Q: What does DFT (PBEsol) give for a neutral Fe vacancy in CrFeO3 in R32 (40-atom cell)?
A: The average outward displacement of the defect's nearest neighbors is 0.098 angstrom and the largest displacement of a host atom is 0.247 angstrom.

Task: estimate the SevenNet-l3i5+D3(BJ) (machine-learned potential) result for Na4Li2CdBr8 in No. 139.
Answer: G_Hill 11.74 GPa, isotropic Young's modulus in the Voigt–Reuss–Hill (VRH) scheme 29.99 GPa and maximum zone-centre phonon frequency ω_max of the modelled cell 243.6 cm^-1

Task: estimate the rev-vdW-DF2 result for neutral nickel on the tellurium site in melonite (nickel ditelluride) (periodic cell with 27 atoms).
Answer: N(E) within ~0.4 eV of EF 0.534 states/eV per atom

Task: estimate the EAM (force field) result for Co2AlPb2 in P-3m1 (remark: without LO-TO splitting).
Answer: highest Γ-point phonon frequency 308 cm^-1

When GaTe0.5Se0.5 (alloy, monoclinic, C2/m) is measured, the band gap is 1.8 eV (nanostructure, photoluminescence).
Q: What does DFT (r2SCAN) give for an isolated sheet of Ga2TeSe in No. 156 (2 monolayers)?
A: The computed energy gap is 1.32 eV.

Task: estimate the SevenNet-l3i5 (machine-learned potential) result for a (110)-oriented Mo2CoNi surface in No. 47 (6.5-Å-thick slab).
Answer: surface energy γ 2.03 J/m^2

Task: estimate the rev-vdW-DF2 result for the neutral sulfur vacancy (site 6 of 8) in NbWMo2S8 in No. 156 (periodic cell with 36 atoms).
Answer: N(E) within ~0.4 eV of EF 0.252 states/eV per atom

Q: What does BLYP give for a (110)-oriented monoclinic Nb6C5 surface (9.0-Å-thick slab) (remark: doubtful: it includes the strain energy of another functional's geometry)?
A: The surface energy γ is 2.26 J/m^2.

Q: What does DFT (PBE) give for the (110) surface of Ni2MnIn in Fm-3m (8.6 Å film)?
A: The mean nearest-neighbour distance is 2.532 angstrom, the extent of the slab's atomic coordinates along the surface normal is 7.115 angstrom and the minimum atomic pair distance r_min is 2.480 angstrom.

Q: What does r2SCAN+rVV10 give for neutral chromium on the phosphorus site in VCrP2Se8 in No. 1 (periodic cell with 36 atoms)?
A: The N(E) within ~0.4 eV of EF is 0.201 states/eV per atom, the near-EF spin polarization is 93.62 %, the net magnetic moment of the simulation cell (spin only) is 16 Bohr magnetons and the largest atomic spin magnetic moment is 2.888 Bohr magnetons.

Q: What does DFT (PBEsol) give for TiAsCl in P3m1?
A: The computed Eg (direct) is 0.829 eV.

Q: What does DFT (r2SCAN) give for the (100) surface of Hf4PdCd in C2/m (11.8 Å film)?
A: The N(E) within ~0.2 eV of EF is 1.286 states/eV per atom.

Q: What does SevenNet-l3i5 (machine-learned potential) give for oxygen at the nitrogen position (next to 3 Si) in Ge3Si3N8 in No. 174 (site fraction 1/16)?
A: The substitution energy E_sub is -1.18 eV.

Q: What does DFT (LDA) give for neutral zirconium on the hafnium site in HZO in No. 31 (24-atom cell, μi = μi(pure element)) (remark: doubtful: it includes the strain energy of another functional's geometry)?
A: The formation enthalpy is 0.30 eV.

Task: estimate the revPBE result for silicon at the phosphorus position in Sr2ZnP2 in No. 15 (site fraction 1/12).
Answer: net magnetic moment of the simulation cell (spin only) 0.966 Bohr magnetons and largest atomic spin magnetic moment 0.493 Bohr magnetons

Q: What does DFT (PBEsol) give for a (111)-oriented CdH2 surface in No. 225 (14.6-Å-thick slab) (remark: doubtful: the cells may differ in a second way, such as a distortion that only some of them made, so their differences needn't come from the stated change)?
A: The work function is 4.33 eV.

Task: estimate the DFT (r2SCAN) result for a (11-20)-oriented CuZnS2 surface in No. 156 (5.6-Å-thick slab).
Answer: work function 5.98 eV

Task: estimate the DFT (r2SCAN) result for Al7InP4As2Sb2 in No. 8.
Answer: electron effective mass 0.35 m₀

When CsPbBr3 (Pnma) is measured, the volume is 39.66 Å³/atom (293 K, diffraction).
Q: What does DFT (PBE) give for cesium lead tribromide in No. 140?
A: The cell volume per atom is 42.1 Å3/atom.

Q: What does PW91 give for a (111)-oriented PdPt3 surface in No. 221 (11.4-Å-thick slab)?
A: The N(E) within ~0.2 eV of EF is 1.998 states/eV per atom.

Q: What does r2SCAN+rVV10 give for a (110)-oriented HfCoSi surface in No. 216 (6.1-Å-thick slab) (remark: doubtful)?
A: The work function is 4.13 eV.

Q: What does MACE-MPA-0 (machine-learned potential) give for ScGa2AlN4 in P2/m?
A: The cell volume per atom is 9.9 Å3/atom.

Task: estimate the DFT (PBEsol) result for a (010)-oriented TiGeSi surface in No. 43 (8.6-Å-thick slab).
Answer: mean nearest-neighbour distance 2.571 angstrom, extent of the slab's atomic coordinates along the surface normal 6.733 angstrom and minimum atomic pair distance r_min 2.541 angstrom

Task: estimate the HSEsol result for germanium carbide in No. 166.
Answer: computed Eg (direct) 2.402 eV